Task: estimate the RPA@r²SCAN result for PtNiAl2 (space group P4/mmm).
Answer: formation energy -0.78 eV per atom

Task: estimate the rev-vdW-DF2 result for NaNCO (space group Cmcm) (under 8 GPa pressure) (remark: doubtful).
Answer: hole mass (harmonic mean over directions) 3.180 m_e

Q: What does LDA give for ordered Ag4Al1.5Ga1.5 (space group Pm) (Pm-type order, 67% pairs of dissimilar atoms)?
A: The density of states within about 0.4 eV of the Fermi level is 0.284 states/eV per atom.

Task: estimate the PBEsol result for Au3Ni4 (space group C2/m) (ferromagnetic (010) sheets with alternating magnetization).
Answer: magnetic moment 0.00 μB per atom

Q: What does HSE06 give for ordered Ge0.6Sn0.4S0.4Te0.6 (space group R3m)?
A: The calculated band gap is 0.37 eV.

Task: estimate the r2SCAN result for CaNiBr6 (space group R-3) (remark: doubtful).
Answer: hole mass (harmonic mean over directions) 2.294 m_e

Q: What does PET-OMat-S (machine-learned potential) give for Ti4ReSe8 (space group C2/m)?
A: The lowest optical phonon at the zone centre (negative if imaginary) is 95.62 cm⁻¹.

Task: estimate the LDA result for TiO3 (space group Cmcm).
Answer: formation energy -2.65 eV per atom

Task: estimate the AM05 result for CuS2O7 (space group P-1) (remark: doubtful: a missing or small moment may come from starting with too little spin, or none).
Answer: calculated band gap 0.00 eV

Q: What does MS2 give for RuAgCu2 (space group P2/m)?
A: The density of states within about 0.2 eV of the Fermi level is 0.428 states/eV per atom and the mean Fermi velocity is 4.985 10⁵ m/s.

Q: What does PBEsol give for SnSi5C2 (space group Pmm2)?
A: The formation energy is 0.42 eV per atom.

Q: What does PBEsol+DMFT give for NaNbS2 (space group P-6m2) (biaxially strained by -3% in the (0001) plane)?
A: The largest lasting moment of a d shell in the paramagnet is 0.000 μB and the largest instantaneous moment of a d shell is 1.652 μB.

Task: estimate the PET-MAD-S 1.6 (machine-learned potential) result for C13H11Br2N2Sb (space group Cm) (biaxially strained by +1% in the (001) plane).
Answer: volume 13.3 Å³ per atom
As measured, unstrained C13H11Br2N2Sb (Cm) has a volume of 12.23 Å³/atom (120 K, diffraction).

Task: estimate the r2SCAN result for Nb2MoO8 (space group Cmm2) (under 2.5 GPa pressure).
Answer: longest distance from Mo to its first shell of neighbours 1.897 Å and change in volume -1.561 %

Task: estimate the optB88-vdW result for Ti3S4Te2 (space group P3m1).
Answer: calculated band gap 0.00 eV

Task: estimate the HISS result for V6MnCo (space group Cmmm) (at 5 GPa).
Answer: calculated band gap 0.00 eV